{"formula": "Ga₈Sn(100) surface", "sg": "I4/mmm", "case": "8.7 Å film", "xc": "DFT (PBEsol)", "work function Φ [eV]": 4.16}
{"formula": "Ba₉Ga₄(101) surface", "sg": "I4/m", "case": "10.4 Å film", "xc": "BEEF-vdW", "remark": "doubtful: it includes the strain energy of another functional's geometry", "specific surface energy [J/m2]": 0.34}
{"formula": "ordered GaP₀.₈₇₅As₀.₁₂₅", "sg": "Fmm2", "case": "Cd_Ga defect (site 4 of 4), 1 in 24", "xc": "PET-MAD-S 1.6 (machine-learned potential)", "substitution energy [eV]": 1.06}
{"formula": "Mn₂CoGe", "sg": "F-43m", "case": "Ta_Co defect, 1 in 8", "xc": "PBEsol+DMFT", "long-time d-shell moment in the paramagnet (maximum over sites) [μ_B]": 3.348, "maximum equal-time d-shell moment [μ_B]": 3.543}
{"formula": "LaAg₄Zn", "sg": "F-43m", "xc": "HSEsol", "electronic density of states near the Fermi level (within about 0.4 eV) [states/eV per atom]": 0.397}
{"formula": "SbAsP6", "sg": "R3", "xc": "DFT (r2SCAN)", "C44 [GPa]": 36.49, "mixing enthalpy with respect to R3 AsP₃ and R3 SbP₃ [meV/atom]": 8.088, "VRH Poisson's ratio": 0.291, "vL (polycrystal) [km/s]": 4.295, "polycrystalline shear wave velocity [km/s]": 2.334, "θD from the mean sound velocity [K]": 276.7}
{"formula": "Au₃In₂Sb", "sg": "Cmcm", "xc": "DFT (PBEsol)", "electronic density of states near the Fermi level (within about 0.4 eV) [states/eV per atom]": 0.370}
{"formula": "Hf₂Mn₃Ge", "sg": "R-3m", "case": "neutral V_Mn defect, 24-atom cell", "xc": "DFT (PBEsol)", "electronic density of states near the Fermi level (within about 0.4 eV) [states/eV per atom]": 1.111}
{"formula": "Y₃PTe₂", "case": "slab model of the (10-10) surface, about 11 Å thick (on the ordered crystal's own axes)", "xc": "DFT (PBEsol)", "calculated bandgap energy [eV]": 0.00}
{"formula": "Mg₆Bi₂N", "sg": "Fm-3m", "xc": "DFT (r2SCAN)", "remark": "doubtful", "electronic density of states near the Fermi level (within about 0.4 eV) [states/eV per atom]": 0.343}
{"formula": "Rb₄HfTe₄", "sg": "I-42m", "xc": "N12", "me* [mₑ]": 0.95}
{"formula": "Mn3Cu4Ge2", "case": "(10-10) film, about 12 Å thick (on the ordered crystal's own axes)", "xc": "DFT (PBEsol)", "lattice constant a [Å]": 2.710, "unit-cell parameter b [Å]": 6.902, "mean NN distance [Å]": 2.458, "separation of the outermost nuclei along the surface normal [Å]": 10.13}
{"formula": "ZnAlAsS(11-20) surface", "sg": "R3m", "case": "3.9 Å film", "xc": "DFT (r2SCAN)", "ionization energy [eV]": 6.14}
{"formula": "calcium magnesium nitride (CaMg₂N₂)", "sg": "P-3m1", "xc": "hybrid DFT (HSE06)", "calculated widest DOS gap near the Fermi level EF [eV]": 3.284, "calculated HOMO-LUMO energy gap ΔEHL [eV]": 3.284, "measured": "band gap = 3.2 eV (trigonal P-3m1, powder, 300 K, diffuse reflectance)"}
{"formula": "SrRh2Sn2", "sg": "P4/nmm", "xc": "PET-OMAD-S (machine-learned potential)", "average volume per atom [Å³ per atom]": 21.6}
{"formula": "ScRh6Ga5", "sg": "Cmmm", "case": "(010) surface, 19.2 Å film", "xc": "optB88-vdW", "calculated bandgap energy [eV]": 0.00}
{"formula": "disodium hexafluorotitanate (Na₂TiF₆)", "sg": "P-31m", "case": "neutral V_Na defect, 27-atom cell", "xc": "DFT (r2SCAN)", "avg. 1NN radial relaxation around the defect (+ outward, − inward) [Å]": 0.125, "largest displacement magnitude among host-lattice atoms [Å]": 0.457}
{"formula": "Ti₆IrPd", "sg": "Pm-3", "xc": "HSE12s", "electronic density of states near the Fermi level (within about 0.4 eV) [states/eV per atom]": 1.015}
{"formula": "TiVN", "sg": "P4/nmm", "xc": "SevenNet-l3i5 (machine-learned potential)", "average volume per atom [Å³ per atom]": 11.1}
{"formula": "Zr₂TiVC₄", "sg": "R3m", "xc": "DFT (PBEsol)", "remark": "without LO-TO splitting", "highest optical phonon frequency at Γ [cm-1]": 698}
{"formula": "Ti₄C₂AsP(11-20) surface", "sg": "P-6m2", "case": "4.7 Å film", "xc": "hybrid DFT (HSE06)", "work function Φ [eV]": 4.04}
{"formula": "MnGaGe", "sg": "P4/nmm", "case": "Zn substituting for Ga, 1 in 8", "xc": "r2SCAN+rVV10", "electronic density of states near the Fermi level (within about 0.4 eV) [states/eV per atom]": 0.444, "spin polarization near the Fermi level [%]": -20.16, "net spin magnetic moment per cell [μ_B]": 25.39, "maximum local spin moment [μ_B]": 3.397}
{"formula": "In₆P₂As₃Sb", "sg": "Pmm2", "case": "neutral V_In defect (site 4 of 4), 24-atom cell, from the pure elements", "xc": "N12", "remark": "doubtful: it includes the strain energy of another functional's geometry", "ΔEf [eV]": 2.66}
{"formula": "CrRh", "sg": "P4/mmm", "xc": "r2SCAN+rVV10", "electronic density of states near the Fermi level (within about 0.2 eV) [states/eV per atom]": 0.786, "mean Fermi velocity ⟨vF⟩ [10⁵ m/s]": 4.623}